Q: What does DFT-r2SCAN give for NaCl-type SrS?
A: The volume is 28 Å³/atom.
In the lab, it shows a volume of 27.26 Å³/atom (diffraction).

Q: What does DFT-PBEsol give for GaMo2C MAX phase [No. 194] (+1.5% biaxial strain in the (0001) plane)?
A: The volume is 13 Å³/atom.

Q: What does MS2 give for PbTlI3 [No. 221]?
A: The volume is 49 Å³/atom.
As measured, PbTlI3 (Cmcm) has a volume of 40.81 Å³/atom (diffraction).

Task: estimate the rev-vdW-DF2 result for TaW [Cmmm].
Answer: volume 17 Å³/atom

Q: What does SevenNet-0 (machine-learned potential) give for WNbTa4CN5 [No. 6] (+0.75% uniaxial strain along [010])?
A: The volume is 11 Å³/atom.

Q: What does DFT (LDA) give for ordered Sn0.25Ge0.75 [No. 156] (+1.5% biaxial strain in the (11-20) plane)?
A: The volume is 26 Å³/atom.

Q: What does PW91 give for cubic Laves phase Al2Sc?
A: The volume is 18 Å³/atom.

Task: estimate the optB88-vdW result for ordered ReS0.25Te1.75 [No. 8].
Answer: volume 26 Å³/atom

Task: estimate the MACE-MPA-0 (machine-learned potential) result for VMoNb2O8 [No. 6] (+2% uniaxial strain along [100]) (remark: doubtful: it relaxed to a cell whose proportions differ from the given one's by over 8%).
Answer: volume 12 Å³/atom

Q: What does DFT-PBEsol give for La4TiCAs4 [P-6m2] (at 6 GPa)?
A: The volume is 28 Å³/atom.

Task: estimate the SevenNet-l3i5 (machine-learned potential) result for Ti2VZrSi4 [No. 25] (remark: doubtful: it relaxed to a cell whose proportions differ from the given one's by over 8%).
Answer: volume 16 Å³/atom

Q: What does SevenNet-l3i5 (machine-learned potential) give for Ta4ZrC5 [No. 166] (-1% biaxial strain in the (0001) plane)?
A: The volume is 11 Å³/atom.

Q: What does GFN1-xTB (tight binding) give for WZr2SnSe8 [No. 156] (remark: doubtful: it relaxed to a cell whose proportions differ from the given one's by over 8%)?
A: The volume is 22 Å³/atom.

Q: What does r²SCAN+D3(BJ) give for wurtzite MgTe?
A: The volume is 33 Å³/atom.
Experiment gives MgTe (P63mc) a volume of 32.42 Å³/atom (diffraction).

Q: What does PET-MAD-S 1.6+D3(BJ) (machine-learned potential) give for BaCaTi2O6 [P4/mmm] (+1.5% biaxial strain in the (001) plane)?
A: The volume is 12 Å³/atom.

Q: What does revPBE give for TiSnC2 [No. 166] (-2.4% biaxial strain in the (0001) plane)?
A: The volume is 12 Å³/atom.